{"formula": "Ti2NiO5", "sg": "C2/c", "xc": "r2SCAN+U", "shear modulus [GPa]": 85.3, "tensile modulus [GPa]": 223, "Poisson's ratio ν": 0.31, "density ρ [g/cm³]": 4.65, "bulk modulus of elasticity [GPa]": 192, "universal elastic anisotropy index": 0.15}
{"formula": "CrSi2", "sg": "Fddd", "measured": "CrSi2 (C40, P6222): density = 4910 kg/m³, or 4.91 g/cm³; CrSi2 (P6222): shear modulus = 147 GPa, Young's modulus = 354.6 GPa (single crystal), Poisson's ratio = 0.18, bulk modulus = 172 GPa (single crystal)", "xc": "DFT-r2SCAN", "shear modulus [GPa]": 156, "tensile modulus [GPa]": 377, "Poisson's ratio ν": 0.21, "density ρ [g/cm³]": 5.18, "bulk modulus of elasticity [GPa]": 216, "universal elastic anisotropy index": 0.41}
{"formula": "Ba2Au", "sg": "P-3m1", "xc": "r2SCAN+rVV10", "shear modulus [GPa]": 5.9, "tensile modulus [GPa]": 15.4, "Poisson's ratio ν": 0.31, "density ρ [g/cm³]": 5.34, "bulk modulus of elasticity [GPa]": 13.2, "universal elastic anisotropy index": 1.8}
{"formula": "NiBi2TeO8", "sg": "Cmmm", "xc": "r2SCAN+U", "shear modulus [GPa]": 60.3, "tensile modulus [GPa]": 160, "Poisson's ratio ν": 0.32, "density ρ [g/cm³]": 7.67, "bulk modulus of elasticity [GPa]": 150, "universal elastic anisotropy index": 2.3}
{"formula": "Al3GaCo4", "sg": "Pmmm", "xc": "DFT-r2SCAN", "shear modulus [GPa]": 126, "tensile modulus [GPa]": 305, "Poisson's ratio ν": 0.21, "density ρ [g/cm³]": 7.01, "bulk modulus of elasticity [GPa]": 175, "universal elastic anisotropy index": 0.31}
{"formula": "NiFeZr2Sb2", "sg": "R3m", "xc": "DFT-r2SCAN", "shear modulus [GPa]": 81.1, "tensile modulus [GPa]": 204, "Poisson's ratio ν": 0.26, "density ρ [g/cm³]": 7.93, "bulk modulus of elasticity [GPa]": 139, "universal elastic anisotropy index": 0.16}
{"formula": "SnMgY2", "sg": "P4/mmm", "xc": "DFT-r2SCAN", "shear modulus [GPa]": 30.3, "tensile modulus [GPa]": 76.9, "Poisson's ratio ν": 0.27, "density ρ [g/cm³]": 5.04, "bulk modulus of elasticity [GPa]": 55.6, "universal elastic anisotropy index": 1.6}
{"formula": "C24H44Cu2O10", "sg": "P-1", "xc": "r2SCAN+rVV10", "shear modulus [GPa]": 4.9, "tensile modulus [GPa]": 12.4, "Poisson's ratio ν": 0.26, "density ρ [g/cm³]": 1.42, "bulk modulus of elasticity [GPa]": 7.7, "universal elastic anisotropy index": 0.88}
{"formula": "TiMn2Sr3O9", "sg": "P-3m1", "xc": "r2SCAN+U", "shear modulus [GPa]": 127, "tensile modulus [GPa]": 310, "Poisson's ratio ν": 0.23, "density ρ [g/cm³]": 5.55, "bulk modulus of elasticity [GPa]": 189, "universal elastic anisotropy index": 0.01}
{"formula": "Ir2GaBa4O10", "sg": "Cmc21", "xc": "DFT-r2SCAN", "shear modulus [GPa]": 42.6, "tensile modulus [GPa]": 112, "Poisson's ratio ν": 0.32, "density ρ [g/cm³]": 7.67, "bulk modulus of elasticity [GPa]": 104, "universal elastic anisotropy index": 0.26}
{"formula": "Zn4AgLa5", "sg": "P4/mmm", "xc": "DFT-r2SCAN", "shear modulus [GPa]": 24.7, "tensile modulus [GPa]": 63.6, "Poisson's ratio ν": 0.29, "density ρ [g/cm³]": 6.62, "bulk modulus of elasticity [GPa]": 50.4, "universal elastic anisotropy index": 0.68}
{"formula": "ZnMgO2", "sg": "P3m1", "xc": "DFT-r2SCAN", "shear modulus [GPa]": 46.4, "tensile modulus [GPa]": 125, "Poisson's ratio ν": 0.35, "density ρ [g/cm³]": 4.28, "bulk modulus of elasticity [GPa]": 136, "universal elastic anisotropy index": 0.02}
{"formula": "FeY2O5", "sg": "Pnma", "xc": "r2SCAN+U", "shear modulus [GPa]": 62.9, "tensile modulus [GPa]": 165, "Poisson's ratio ν": 0.32, "density ρ [g/cm³]": 4.93, "bulk modulus of elasticity [GPa]": 149, "universal elastic anisotropy index": 0.13}
{"formula": "Ru2MgO8", "sg": "P1", "xc": "r2SCAN+rVV10", "shear modulus [GPa]": 6.6, "tensile modulus [GPa]": 17.3, "Poisson's ratio ν": 0.31, "density ρ [g/cm³]": 3.29, "bulk modulus of elasticity [GPa]": 11.8, "universal elastic anisotropy index": 16}
{"formula": "MnPS3", "sg": "R-3", "xc": "r2SCAN+rVV10", "shear modulus [GPa]": 19.6, "tensile modulus [GPa]": 48.8, "Poisson's ratio ν": 0.25, "density ρ [g/cm³]": 2.98, "bulk modulus of elasticity [GPa]": 25.3, "universal elastic anisotropy index": 4.3}
{"formula": "Ga2Ca5N4", "sg": "Cmce", "measured": "Ga2Ca5N4 (phase not stated): density = 3.42 g/cm³ (orthorhombic, X-ray density)", "xc": "DFT-r2SCAN", "shear modulus [GPa]": 51.5, "tensile modulus [GPa]": 126, "Poisson's ratio ν": 0.22, "density ρ [g/cm³]": 3.43, "bulk modulus of elasticity [GPa]": 74.8, "universal elastic anisotropy index": 0.02}